DFT results

formula & space group & system & functional & result & experiment \\
\hline
Pb2MgO5 & Cmcm & - & HSE06 hybrid DFT & calculated smallest direct gap 1.88 eV; calculated SOC-corrected band gap 1.56 eV; calculated density 7.50 g/cm3; decomposition energy (negative if stable) 36 meV/atom & - \\
Al$_6$Fe$_6$Sc & #71 & - & r2SCAN meta-GGA & formation energy per atom -0.34 eV/atom & - \\
ordered CuIn$_{0.5}$Ga$_{0.5}$S$_2$ & #121 & - & r2SCAN+rVV10 & shear elastic modulus 32 GPa; Young's modulus 85 GPa & - \\
ZrMn6Si6 & P6/mmm & - & r2SCAN meta-GGA & average volume per atom 13.0 Å³/atom & - \\
CClF$_3$ & #36 & - & r2SCAN+rVV10 & shear elastic modulus 5 GPa; Young's modulus 12 GPa & - \\
K$_3$As$_2$Te$_4$ & #14 & - & r2SCAN, harmonic & lowest optical phonon frequency ω$_{opt}$(Γ) in r2SCAN (< 0 if imaginary) 19 1/cm; highest optical phonon frequency at the Gamma point calculated with r2SCAN without LO/TO splitting 250 1/cm; lowest r2SCAN phonon frequency at zone-boundary points q = G/2 (negative if imaginary) 13 1/cm; max. imag. phonon freq. (r2SCAN, listed as negative, 0 if none) 0 1/cm; highest phonon frequency calculated with r2SCAN 250 1/cm; average phonon frequency ⟨ω⟩ calculated with r2SCAN 99 1/cm & - \\
NiPt4Zn3 & I4/mmm & - & r2SCAN meta-GGA & average volume per atom 13.9 Å³/atom & - \\
BiKTe$_2$ & #166 & - & r2SCAN+rVV10 & calculated density 5.75 g/cm3; decomposition energy (negative if stable) -60 meV/atom; atomisation energy per atom 2.85 eV/atom & - \\
CdBeGe$_2$As$_4$ & #82 & F$_{\mathrm{i}}$ & r2SCAN, against HSE06's band edges & donor energy level below the bottom of the conduction band 0.75 eV; acceptor CTL w.r.t. VBM 0.26 eV; deepest defect level measured from the nearest band edge 0.26 eV & - \\
Ga$_2$Ti$_6$O(20$\bar{2}$1) surface & #164 & - & r2SCAN meta-GGA & r2SCAN-calculated energy of nondissociative adsorption of H$_2$ -0.52 eV & - \\
tetragonal YC$_2$ & - & - & r2SCAN meta-GGA & calculated density 4.49 g/cm3; decomposition energy (negative if stable) 56 meV/atom; atomisation energy per atom 6.81 eV/atom; electronic density of states at the Fermi level N(E$_F$) 0.25 per eV per atom & density 4.53 g/cm³ (tetragonal, theoretical), cohesive energy 6.81 eV per atom (tetragonal, atomization energy from thermochemical data at 298 K) \\
ordered Mg$_{0.75}$Cd$_{0.25}$O & #31 & - & r2SCAN meta-GGA & shear elastic modulus 41 GPa; Young's modulus 112 GPa & - \\
V$_2$TiC$_3$ & #12 & Va$_{\mathrm{C}}^{0}$ & r2SCAN meta-GGA & net magnetic moment of the vacancy supercell relative to the pristine supercell 0.00 μ_B & - \\
Heusler Ni2ZrGa & Fm-3m & - & r2SCAN+rVV10 & average volume per atom 13.8 Å³/atom & volume 14.21 Å³/atom (diffraction) \\
Ge$_3$TeSe$_2$ & #156 & Va$_{\mathrm{Te}}^{0}$ & r2SCAN+rVV10 & net magnetic moment of the vacancy supercell relative to the pristine supercell 0.00 μ_B & - \\
Hf$_2$GdN$_3$(10$\bar{1}$2) surface & #164 & - & r2SCAN meta-GGA & surface energy γ 1.51 J/m2 & - \\